{"compound": "AgInI4", "space_group": "P-3m1", "method": "MACE-MPA-0 (machine-learned potential)", "remark": "doubtful: it includes the strain energy of another functional's geometry", "formation energy [eV/atom]": -0.41}
{"compound": "Sn2Sb2Se5", "space_group": "Cm", "method": "r2SCAN", "average volume per atom [A^3/atom]": 28.8}
{"compound": "Lu2ScTl9", "space_group": "P-3m1", "method": "PBE", "D(E) averaged from about 0.4 eV below to about 0.4 eV above E_F [states/eV per atom]": 0.516}
{"compound": "ordered WS1.5Te0.5", "space_group": "Imm2", "system": "(010) plane strained biaxially by -1.2%", "method": "PBE+D3(BJ)", "remark": "doubtful", "average electron effective mass [m_0]": 0.57}
{"compound": "Cr3GeN", "space_group": "R-3m", "method": "MACE-MPA-0 (machine-learned potential)", "formation energy [eV/atom]": -0.25}
{"compound": "InGaAlAs3", "space_group": "Pmm2", "method": "SCAN", "average electron effective mass [m_0]": 0.06}
{"compound": "ordered AlP0.5As0.5", "space_group": "P-4m2", "method": "GW (G₀W₀@PBE)", "theoretical VBM–CBM gap [eV]": 1.92}
{"compound": "Cs4V2S5", "space_group": "Cm", "method": "optB88-vdW", "remark": "doubtful", "D(E) averaged from about 0.4 eV below to about 0.4 eV above E_F [states/eV per atom]": 0.371, "spin polarization ratio near the Fermi energy [%]": 84.93}
{"compound": "TiNiGe", "space_group": "P4/nmm", "method": "PBE", "D(E) averaged from about 0.2 eV below to about 0.2 eV above E_F [states/eV per atom]": 0.497}
{"compound": "SnSSe", "space_group": "Cc", "system": "uniaxially strained by -1.6% along [010]", "method": "LDA", "theoretical VBM–CBM gap [eV]": 1.30, "experiment": "SnSSe (alloy, P-3m1): band gap = 1.59 eV (nanostructure, diffuse reflectance)"}
{"compound": "Ga3NO3", "space_group": "R-3m", "system": "uniaxially strained by +1% along [11-20]", "method": "GFN1-xTB (tight binding)", "E(ε) − E(0) [meV per atom]": 0.592, "σ (uniaxial, tension positive) [GPa]": 1.654}
{"compound": "PdCoSi4", "space_group": "P4/mmm", "system": "(001) plane strained biaxially by +1.5%", "method": "LDA", "D(E) averaged from about 0.2 eV below to about 0.2 eV above E_F [states/eV per atom]": 0.213}
{"compound": "GaAl2BN4", "space_group": "P3m1", "system": "3 GPa", "method": "PBEsol", "unit-cell parameter a [Å]": 3.000, "unit-cell parameter c [Å]": 9.726, "calculated density [g/cm3]": 4.175, "average distance from each atom to its closest neighbor [Å]": 1.764, "smallest first-neighbour distance of gallium [Å]": 1.885, "maximum first-shell Ga–neighbour separation r_max [Å]": 1.925}
{"compound": "ZrSSe", "space_group": "C2/m", "system": "fixed SnSSe cell", "method": "r²SCAN+rVV10", "reciprocal of the direction-averaged inverse hole effective mass [m_0]": 0.372}
{"compound": "Hf2ZrTiO8", "space_group": "P-42m", "method": "r2SCAN", "remark": "doubtful", "reciprocal of the direction-averaged inverse hole effective mass [m_0]": 2.381}
{"compound": "Sn2Si3", "space_group": "Cm", "system": "+2% biaxial strain in the (001) plane", "method": "PBEsol", "D(E) averaged from about 0.2 eV below to about 0.2 eV above E_F [states/eV per atom]": 0.065, "E(ε) − E(0) [meV per atom]": 7.460, "half-trace of the in-plane stress tensor (compression negative) [GPa]": 2.347}
{"compound": "Zr2N2S", "space_group": "P-3m1", "method": "PBE", "average electron effective mass [m_0]": 0.43}
{"compound": "PdNiAu2Sn4", "space_group": "P-3m1", "method": "PBEsol", "D(E) averaged from about 0.2 eV below to about 0.2 eV above E_F [states/eV per atom]": 0.414}
{"compound": "BAlNSb", "space_group": "R3m", "system": "4 GPa", "method": "LDA", "remark": "doubtful", "⟨v_F⟩ [10⁵ m/s]": 11.23}
{"compound": "Ga6AlN7", "space_group": "C2/m", "system": "(100) plane strained biaxially by +0.5%", "method": "r2SCAN", "remark": "doubtful", "reciprocal of the direction-averaged inverse hole effective mass [m_0]": 0.805}
{"compound": "cadmium gallium selenide (CdGa2Se4)", "space_group": "Fd-3m", "method": "PBEsol", "theoretical VBM–CBM gap [eV]": 0.00, "experiment": "CdGa2Se4 (defect chalcopyrite, I-4): band gap = 2.43 eV (298 K)"}
{"compound": "LaIn3", "space_group": "Pm-3m", "method": "PBEsol", "formation energy [eV/atom]": -0.53, "experiment": "formation enthalpy = -209 kJ/mol (AuCu3 type, 298 K, calorimetry)"}
{"compound": "Ag3Fe2CoO6", "space_group": "C2/m", "method": "PBE+U", "unit-cell parameter a [Å]": 5.223, "lattice constant b [Å]": 9.049, "unit-cell parameter c [Å]": 6.465, "angle β between the conventional lattice vectors a and c [°]": 105.7}
{"compound": "rutile-type iridium oxide", "system": "uniaxially strained by -2% along [110]", "method": "PET-OMat-S (machine-learned potential)", "wavenumber of the lowest-lying optical phonon at the Brillouin zone centre (negative if imaginary) [1/cm]": 168.3}
{"compound": "VTiGe2Si2", "space_group": "F222", "method": "PET-OMat-S (machine-learned potential)", "remark": "without LO-TO splitting", "highest-frequency Γ mode without LO–TO splitting [1/cm]": 410}
{"compound": "In2Ga2PAs3", "space_group": "Pm", "system": "(001) plane strained biaxially by -1.2%", "method": "PBEsol", "average volume per atom [A^3/atom]": 24.2}
{"compound": "YTaBr7Cl", "space_group": "P1", "system": "(100) plane strained biaxially by +1.2%", "method": "LDA", "reciprocal of the direction-averaged inverse hole effective mass [m_0]": 1.016, "E(ε) − E(0) [meV per atom]": 0.952, "half-trace of the in-plane stress tensor (compression negative) [GPa]": 0.434}
{"compound": "La4O3S3", "space_group": "P2/m", "system": "1.5 GPa", "method": "PBEsol", "unit-cell parameter a [Å]": 6.614, "lattice constant b [Å]": 3.882, "unit-cell parameter c [Å]": 8.125, "calculated density [g/cm3]": 5.617, "average distance from each atom to its closest neighbor [Å]": 2.534, "smallest first-neighbour distance of sulfur [Å]": 2.686}
{"compound": "ScSnSbS4", "system": "sheet", "method": "PBEsol", "reciprocal of the direction-averaged inverse hole effective mass [m_0]": 0.296}
{"compound": "demicheleite-(I) (bismuth sulfoiodide)", "system": "-4.5% [100] uniaxial strain, lateral dimensions fixed", "method": "r²SCAN+rVV10", "remark": "doubtful", "reciprocal of the direction-averaged inverse hole effective mass [m_0]": 1.226}
{"compound": "luzonite Ga0.75Al0.25As", "space_group": "P-43m", "method": "PET-OMAD-S (machine-learned potential)", "average volume per atom [A^3/atom]": 22.8}
{"compound": "8H-zinc sulfide", "method": "HSE06@PBE", "theoretical VBM–CBM gap [eV]": 3.15, "experiment": "band gap = 3.83 eV (8H)"}